NaCl-type lithium bromide by r²SCAN+rVV10 => static εr 12 [measured: static permittivity 13.2 (table mostly at 300 K)]
Ce6Si4S17 in P-1 by r²SCAN+rVV10 => calculated min. direct gap 0.60 eV [measured: band gap 2.56 eV (triclinic)]
TlPbI3 in Cmcm by rVV10 => ΔEf -0.6 eV per atom
bcc Fe in Im-3m by r²SCANh => net spin moment 2.8 μB per atom [measured: saturation moment per atom 2.2 μB (bcc)]
c-diindium trioxide by revPBE => ΔEf -1.4 eV per atom [measured: formation enthalpy -221.3 kcal/mol (298 K)]
L12 Fe3Pt in Pm-3m by rev-vdW-DF2 => a 3.710 Å [measured: a = 3.73 Å (L1_2, ordered, below 850 C)]
Pb2Nb2O3(SeO3)4 in C2/c by LAK => average volume per atom 16 Å3/atom [measured: volume 15.45 Å³/atom (293 K, diffraction)]
InKSe2 in C2/c, r2SCAN+rVV10 optimized structure by G0W0 from HSE06 => calculated min. direct gap 3.31 eV [measured: InKSe2 (C2/c): band gap 2.71 eV (film, UV/visible spectroscopy)]
goslarite (ZnSO4·7H2O) by r²SCAN0 => bulk elastic modulus 27 GPa
palladium monoselenide in P42/mbc by B3LYP => a 11.867 Å, c 7.205 Å [measured: a = 11.565, c = 6.998 Å]
orthorhombic LuFeO3 in Pnma by DFT (PBE) => a 5.601 Å, lattice constant b 7.632 Å, c 5.212 Å [measured: a = 5.215, b = 5.554, c = 7.564 Å (orthorhombic perovskite, Pbnm setting, powder XRD, on the paper's own axes)]
spinel ZnCr2S4 in Fd-3m by r²SCAN+rVV10 (remark: the highest of several; with HSE06's ε∞) => LO(Γ) frequency 399 cm-1
PbVO5SeF in Pbca by DFT-LDA => ΔEf -2.0 eV per atom
matlockite-type lead bromide fluoride by rev-vdW-DF2 => stiffness matrix element C33 45.0 GPa, stiffness matrix element C44 20.0 GPa, stiffness matrix element C66 29.7 GPa
RhHf in Pm-3m by optB86b-vdW => average volume per atom 17 Å3/atom [measured: volume 16.80 Å³/atom (diffraction)]
trizinc diarsenide in P42/nmc by revPBE => ΔEf -0.1 eV per atom [measured: formation enthalpy -136 kJ/mol, or -0.282 eV/atom]
EuKGeS4 in P21 by DFT (PBE) => average volume per atom 27 Å3/atom [measured: volume 25.33 Å³/atom (167 K, diffraction)]
MgAl2O4 spinel in Fd-3m by r²SCAN+D4 (remark: the highest of several) => LO(Γ) frequency 861 cm-1
BiCsGeS4 in P21/c by AM05 => average volume per atom 29 Å3/atom [measured: volume 28.72 Å³/atom (153 K, diffraction)]
rutile germanium(IV) oxide in P42/mnm by optB86b-vdW => stiffness matrix element C33 519 GPa, stiffness matrix element C44 139 GPa, stiffness matrix element C66 240 GPa [measured: C33 599.4 GPa (rutile structure, 298 K), C44 161.5 GPa (rutile structure, 298 K), C66 258.4 GPa (rutile structure, 298 K)]
bütschliite K2CaC2O6 by optB88-vdW => a 5.401 Å, c 17.817 Å [measured: a = 5.38, c = 18.12 Å (X-ray diffraction)]
BaMgF4 in Cmc21 by r²SCAN+D3 => ΔEf -4.0 eV per atom
AlB2-type zirconium boride in P6/mmm by r²SCAN+rVV10 => ΔEf -1.1 eV per atom [measured: formation enthalpy -322.6 kJ/mol (C32, 298 K)]
Fe2YbO4 in R-3m by r²SCAN+U => Yb spin moment 0.76 μ_B, Fe spin moment 3.84 μ_B, O spin moment 0.24 μ_B